crystal, space group, case, method, remark, calculated electronic band gap [eV], experiment
antifluorite disodium selenide, -, -2% uniaxial strain along [001], MS2, -, 2.7, -
Mo2S2SeTe, P3m1, +1% uniaxial strain along [0001], GW (G0W0@PBE), doubtful, 0.8, -
gallium aluminum arsenide (GaAlAs2), Cm, +0.75% uniaxial strain along [100], HSE06@PBE, -, 1.8, -
Li2PbNBi, P4mm, -, LDA (VWN), -, 0.0, -
Ge5SiP6, Cm, +1.2% uniaxial strain along [100], LDA, -, 0.2, -
TiMo3S4Se4, Pmm2, "+3% biaxial strain in the (010) plane, other dimensions held", r2SCAN+rVV10, -, 0.0, -
MgAl2O4, Imma, +2.4% biaxial strain in the (010) plane, PBE0@PBE, -, 6.7, -
NaCrO2 (sodium chromium oxide), C2/m, -, HSE06, -, 4.6, -
magnesium zinc oxide (MgZn2O3), P3m1, -, r²SCAN, -, 1.7, "MgZn2O3 (alloy, P63mc): band gap 3.99 eV (film, optical transmission)"
Al2B3N5, Fmm2, -, PBE, -, 2.6, -
In-Ag compound InAg3, Fm-3m, -, LDA, -, 0.0, -
Li6NbAsO8, P2, +1% uniaxial strain along [010], RPBE, -, 3.2, -
zinc blende boron monophosphide, -, -1% uniaxial strain along [111], GFN1-xTB (tight binding), -, 2.0, "unstrained BP (zincblende, F-43m): band gap 2.1 eV (300 K)"
CaZn5O6, P-4m2, -, PBE, -, 1.0, -
calcium titanium molybdenum oxide (CaTiMoO6), P312, +2% uniaxial strain along [0001], PBEsol, -, 2.7, -
Sc3In2AlN6, P3m1, -, HSEsol, -, 1.7, -
lead bismuth tantalum sulfide (Pb2BiTaS6), C2/m, -, LAK, -, 0.9, -
La2LuAl3O9, Cmmm, at 1.5 GPa, r²SCAN, -, 3.8, -
orthorhombic caustic soda, -, "+4.5% biaxial strain in the (001) plane, other dimensions held", GW (G0W0@PBE), -, 5.6, -
Pd-Co compound PdCo2, P-3m1, -, LDA, -, 0.0, -
magnesium hafnium titanium oxide (Mg2HfTiO6), Fm-3m, -, PBE, -, 1.1, -
cubic BaTiO3, Pm-3m, -, HSE03, -, 2.8, "band gap 3.41 eV (thermal gap from high-temperature equilibrium conductivity (above 600 C), conductivity minimum vs PO2)"
TiW, Cmmm, +0.8% biaxial strain in the (010) plane, TPSS, -, 0.0, -
GaAlB2N4, Cm, -1.5% uniaxial strain along [001], PBE0@PBE, -, 6.1, -
Au2As2S3TeSe2, Cm, -, r²SCAN, -, 0.0, -
Ge3TiO8, P2/m, on the lattice of Ge3HfO8, r²SCAN, -, 1.6, -
cubic double perovskite barium yttrium niobate, -, -, PBE, -, 3.0, "band gap 3.8 eV (powder, diffuse reflectance)"
zinc-blende AlP, F-43m, -1.6% biaxial strain in the (111) plane, PBEsol, -, 1.3, "unstrained AlP (zincblende, F-43m): band gap 2.45 eV (298 K, indirect)"
Cs2Ge2Br3I3, Pmmm, at 1.5 GPa, AM05, -, 0.3, -
tetragonal ZrOS, P4/nmm, +1.5% biaxial strain in the (001) plane, GW (G0W0@PBE), -, 1.8, -
Li2BiSbO6, R3, -, HSE06@PBE, -, 3.3, -
MgZnGe2O6, R3, on the lattice of MgZnSi2O6, PBEsol, -, 3.8, -